An isolated sheet of indium(I) iodide was studied in PBE+SOC, where its calculated smallest direct gap equals 2.067 eV.

Experimentally, Sc2O3 (Ia-3) has a volume of 11.96 Å³/atom (diffraction). A-type scandium oxide was studied in PET-OMat-S (machine-learned potential), where its volume equals 11.3 Å³ per atom.

Al2AsP (space group #6) (+1.6% uniaxial strain parallel to [010]) was studied in DFT-PBE, where its lattice constant a equals 6.842 Å, its lattice constant b equals 4.036 Å, its lattice constant c equals 9.704 Å, its density equals 2.972 g/cm³, its mean distance to the nearest neighbour equals 2.416 Å and its shortest distance from As to its first shell of neighbours equals 2.447 Å.

Within SCAN, AlLaO6PbTi (space group #216) is found to have an electron effective mass of 1.51 electron masses.

Within DFT-PBE, MoN2Ta (space group #187) (at a pressure of 2 GPa) is found to have a volume of 10.4 Å³ per atom.

Within SCAN, Al3CuNiRu (space group #38) (remark: doubtful: it includes the strain energy of another functional's geometry) is found to have a formation energy of -0.71 eV per atom.

Within PET-OMat-S (machine-learned potential), SnGe9 (space group Imm2) is found to have a volume of 25.1 Å³ per atom.

Within MACE-MPA-0 (machine-learned potential), ScAl2GaO6 (space group R3) is found to have a shear modulus (Hill average) of 97.98 GPa, a Young's modulus (Hill average) of 252.3 GPa, an elastic constant C11 of 367.0 GPa, an elastic constant C12 of 158.5 GPa, an elastic constant C13 of 110.1 GPa and an elastic constant C33 of 306.3 GPa.

Within DFT-r2SCAN, GeNiPt (space group #119) (ε_biax = -2.25% in the (001) plane) is found to have a density of states within about 0.2 eV of the Fermi level of 0.355 states/eV per atom and a mean Fermi velocity of 8.214 10⁵ m/s.

Experimentally, Ge (Fd-3m) has a volume of 22.63 Å³/atom (diffraction). 4H-germanium (space group #194) was studied in DFT (LDA), where its volume equals 22.7 Å³ per atom.

Within DFT-r2SCAN, Ag5Br2Cl3 (space group #71) is found to have a calculated band gap of 1.26 eV.

Within LDA (VWN), scacchite (MnCl2) (space group R-3m) (remark: not the ground state) is found to have a largest spin moment on one atom of 4.447 μB.

O6PbSr2Zr (space group #225) (lattice parameters set to Ba2ZrPbO6 values) was studied in DFT-PBE, where its electron effective mass equals 0.37 electron masses.

GaAlN2 (space group P3m1) (+1.5% biaxial strain in the (0001) plane, other dimensions held) was studied in HSE06@PBE, where its calculated smallest direct gap equals 3.764 eV.

As3Ga2In3P2 (space group #160) (at a pressure of 1 GPa) was studied in GFN1-xTB (tight binding), where its volume equals 24.9 Å³ per atom.

In experiments on unstrained MgS (Fm-3m), the density is 2.68 g/cm³ (pycnometry). rock-salt magnesium sulfide (space group #225) (ε_biax = +3% in the (001) plane) was studied in DFT-PBE, where its density equals 2.518 g/cm³, its mean distance to the nearest neighbour equals 2.568 Å, its shortest distance from S to its first shell of neighbours equals 2.568 Å, its longest distance from S to its first shell of neighbours equals 2.690 Å and its strain normal to the (001) plane equals -1.685 %.

Within DFT-PBEsol, CoPd (space group #187) (-1.5% uniaxial strain parallel to [0001]) (remark: without LO-TO splitting) is found to have a highest zone-center phonon of 279 cm⁻¹.

Sm2Fe3As4 (space group Ibam) was studied in DFT-PBE, where its formation energy equals -0.71 eV per atom.

Within DFT-PBE, Al2GaNdNi2 (space group #63) is found to have a volume of 16.7 Å³ per atom.

Within DFT-PBEsol, SnC3 (space group Imm2) is found to have a density of 6.143 g/cm³, a mean distance to the nearest neighbour of 1.682 Å, a lattice constant a of 2.750 Å, a lattice constant b of 10.77 Å, a lattice constant c of 5.650 Å and a mean distance from the Sn site to its 4 nearest neighbours of 2.322 Å.

Within DFT-r2SCAN, HfNiO3 (space group #161) is found to have a largest spin moment on one atom of 1.612 μB.

Measurements on KSbO3 (R-3) find a volume of 15.11 Å³/atom (diffraction). Within MACE-MPA-0 (machine-learned potential), KSbO3 (space group R-3) is found to have a volume of 16.0 Å³ per atom.

Within DFT-PBE, BiO2Rb (space group #15) (remark: without LO-TO splitting) is found to have a highest zone-center phonon of 525 cm⁻¹.

Br4CdHg (space group #12) was studied in RPBE, where its hole mass (harmonic mean over directions) equals 1.009 m_e.

Within HSE06@PBE, CF5Y3 (space group #189) (at a pressure of 2 GPa) is found to have a calculated smallest direct gap of 2.180 eV.

Within optB88-vdW, Al2NiPt (space group #123) (strained +3.38% in shear between [010] and [001]) is found to have a density of states within about 0.2 eV of the Fermi level of 0.383 states/eV per atom, a mean Fermi velocity of 7.633 10⁵ m/s, an energy relative to the unstrained cell of 4.286 meV/atom and a shear stress of 3.041 GPa.

Within DFT-PBEsol, PbPdS2 (space group #74) is found to have a formation energy of -0.43 eV per atom.

HfNbCN (space group P3m1) was studied in PET-OMAD-S (machine-learned potential) (remark: without LO-TO splitting), where its highest zone-center phonon equals 717 cm⁻¹.

Br3CsHf (space group #194) was studied in DFT-PBEsol, where its density equals 5.861 g/cm³, its mean distance to the nearest neighbour equals 2.920 Å, its lattice constant a equals 7.985 Å, its lattice constant c equals 5.656 Å and its mean distance from the Hf site to its 8 nearest neighbours equals 2.767 Å.

CGe4Hf2Si3 (space group #160) was studied in DFT-PBEsol (remark: doubtful), where its density of states within about 0.2 eV of the Fermi level equals 0.452 states/eV per atom.

In the lab, Co3Ta (R-3m) at ambient pressure shows a volume of 12.21 Å³/atom (diffraction). Co3Ta (space group #166) (at a pressure of 10 GPa) was studied in DFT-PBEsol, where its volume equals 11.1 Å³ per atom.

Within HSEsol, ReTe4Ti (space group #187) (at a pressure of 3 GPa) is found to have a magnetic moment of 0.15 μB per atom.